How well do first-principles methods describe Ba2In2Se5 (Pbca)?

Volume
- expt.: 30.57 Å³/atom (diffraction)
- calculated, revPBE: 33.74 Å³/atom
- calculated, r2SCAN+D3: 30.81 Å³/atom
- calculated, SCAN: 31.41 Å³/atom
- calculated, r2SCAN0: 31.27 Å³/atom
- calculated, r2SCAN+D4: 31.1 Å³/atom
- calculated, r2SCANh: 31.46 Å³/atom
- calculated, r2SCAN meta-GGA: 31.59 Å³/atom
- calculated, DFT (PBEsol): 30.06 Å³/atom
- calculated, HSE06 hybrid DFT: 31.69 Å³/atom
- calculated, LAK: 33.02 Å³/atom
- calculated, DFT (PBE): 32.28 Å³/atom
- calculated, optB86b-vdW: 30.64 Å³/atom
- calculated, PBE0: 31.62 Å³/atom
- calculated, DFT-LDA: 28.9 Å³/atom